DFT results

Task: estimate the rev-vdW-DF2 result for a Nb atom occupying a Zr lattice site in hexagonal Zr3Au3Cu2 in P-62m (1 in 9) (remark: doubtful: it includes the strain energy of another functional's geometry).
Answer: substitution energy 1.13 eV

Q: What does r2SCAN+SOC give for a Cu atom occupying a Rh lattice site in tetragonal TaRh2Zn in I4/mmm (1 in 16)?
A: The substitution energy is 1.71 eV.

Q: What does BEEF-vdW give for a P atom occupying an O lattice site (1-fold site) in orthorhombic selenious anhydride in P2_12_12_1 (1 in 16)?
A: The computed gap between filled and empty levels is 1.078 eV.

Q: What does DFT-LDA give for the (11-20) surface of PdNi3 in R-3m (3.9 Å film)?
A: The density of states within about 0.2 eV of the Fermi level is 1.940 states/eV per atom, the spin polarisation near the Fermi level is -79.26 % and the largest spin moment on one atom is 0.850 μB.

Q: What does r2SCAN+D4 give for a neutral Sb vacancy (site 1 of 2) in Al6PAs3Sb2 in P3m1 (48-atom cell)?
A: The largest spin moment on one atom is 0.125 μB.

Q: What does r²SCAN give for tetragonal WTiO4 in I-4m2 (remark: doubtful: a reported test of magnetic order or of stability may not show what is said of it)?
A: The density of states within about 0.4 eV of the Fermi level is 0.322 states/eV per atom.

Q: What does HSE give for a neutral vacancy on the Y sublattice in cubic Y3Fe4Si4 in I-43m (33-atom cell)?
A: The density of states within about 0.4 eV of the Fermi level is 0.525 states/eV per atom.

Q: What does DFT-LDA give for MgHgZn2Te4 in I-4?
A: The hole mass (harmonic mean over directions) is 0.171 m_e.

Q: What does WC give for cubic ordered SrTa0.5Nb0.5O3 in Fm-3m?
A: The density of states within about 0.4 eV of the Fermi level is 0.255 states/eV per atom.

Q: What does r²SCAN give for a (110) slab of tetragonal Hf2RuZn in P4/mmm (6.8 Å film) (remark: doubtful)?
A: The density of states within about 0.2 eV of the Fermi level is 0.681 states/eV per atom.

Task: estimate the r2SCAN+D3(BJ) result for a neutral vacancy on the Al sublattice (site 2 of 3) in tetragonal MoRu4Al3 in P4/mmm (32-atom cell).
Answer: density of states within about 0.4 eV of the Fermi level 0.518 states/eV per atom

Q: What does MACE-MPA-0 (machine-learned potential) give for a neutral vacancy on the Ca sublattice (12-fold site) in trigonal Ca3Cu2Mn2As4 in P-3m1 (33-atom cell, from the pure elements)?
A: The defect formation energy is 3.23 eV.

Q: What does HSE give for a (001) slab of tetragonal Ba2CoN2 in I4/mmm (19.0 Å film)?
A: The ionization potential is 1.79 eV.

Q: What does GGA-PBEsol give for a neutral vacancy on the H sublattice (6-fold site) in rhombohedral La2PoH4 in R-3m (49-atom cell, from the pure elements)?
A: The defect formation energy is 1.04 eV.

Task: estimate the r2SCAN+rVV10 result for P substituting for Te (2-fold site) in Al5Sb3Te3 in Pm (1 in 9).
Answer: net spin moment of the cell 1 μB and largest spin moment on one atom 0.415 μB

Q: What does MS-PBEl give for a (100) slab of tetragonal Ti2Pt in I4/mmm (11.0 Å film)?
A: The work function is 3.65 eV.

Task: estimate the r²SCAN result for the (110) surface of NaAuC2 in P4/mmm (13.1 Å film).
Answer: surface energy 0.22 J/m²

Task: estimate the r²SCAN result for a (110) slab of cubic EuHg in Pm-3m (8.1 Å film).
Answer: work function 2.93 eV

Q: What does GGA-PBEsol give for the (100) surface of SrNiSiN in P4/nmm (3.7 Å film)?
A: The work function is 2.79 eV.

Q: What does HSE12s give for the (10-10) surface of TiMoSi in P-62m (11.9 Å film) (remark: doubtful: it includes the strain energy of another functional's geometry)?
A: The surface energy is 2.61 J/m².

Task: estimate the GGA-PBEsol result for a (11-20) slab of rhombohedral RuCo3Cu in R3m (6.3 Å film).
Answer: mean distance to the nearest neighbour 2.377 Å, distance between the film's outermost nuclei 5.024 Å and shortest distance between two atoms 2.300 Å

Q: What does optB88-vdW give for Ba substituting for Y in orthorhombic LaYO3 in Pnma (12.5% Ba)?
A: The net spin moment of the cell is 1 μB and the largest spin moment on one atom is 0.549 μB.

Experiment gives NiZr (Cmcm) a volume of 16.65 Å³/atom (diffraction).
Task: estimate the EAM (force field) result for NiZr in I4/mmm (remark: doubtful).
Answer: volume 15.6 Å³ per atom

Task: estimate the GGA-PBEsol result for a neutral Co-on-Pt antisite (site 3 of 5) in VCoPt14 in P4/mmm (32-atom cell, from the pure elements).
Answer: defect formation energy 0.25 eV

Q: What does GGA-PBEsol give for Pt substituting for Co in MnCoPdNi in P42/mmc (1 in 8)?
A: The density of states within about 0.4 eV of the Fermi level is 1.242 states/eV per atom, the spin polarisation near the Fermi level is -1.87 %, the net spin moment of the cell is 43.04 μB and the largest spin moment on one atom is 3.209 μB.

Q: What does GGA-PBEsol give for the (100) surface of PtAg2 in P2/m (20.8 Å film)?
A: The density of states within about 0.2 eV of the Fermi level is 0.419 states/eV per atom.

Q: What does DFT-LDA give for a freestanding sheet of monoclinic Sc2BiSbTe6 in Cm (2 layers) (remark: doubtful)?
A: The ionization potential is 5.40 eV.

Task: estimate the MACE-MPA-0+D3(BJ) (machine-learned potential) result for a freestanding sheet of orthorhombic diphosphorus trisulfide in Pmn2_1 (4 layers).
Answer: cleavage energy 0.17 J/m²

Q: What does GGA-PBEsol give for orthorhombic WS2O in Cmme?
A: The highest zone-centre vibration of the computed cell is 862.2 cm⁻¹.

Task: estimate the HSE result for a S atom occupying a Br lattice site in monoclinic H4CoO2Br2 in C2/m (1 in 6).
Answer: computed gap between filled and empty levels 1.207 eV, net spin moment of the cell 6 μB and largest spin moment on one atom 2.666 μB

Q: What does r²SCAN give for a (10-10) slab of hexagonal Ti2Al in P-62m (4.3 Å film)?
A: The work function is 3.46 eV.

Task: estimate the MS-PBEl result for a (010) slab of orthorhombic Y2ScN3 in Immm (7.1 Å film).
Answer: ionization potential 3.10 eV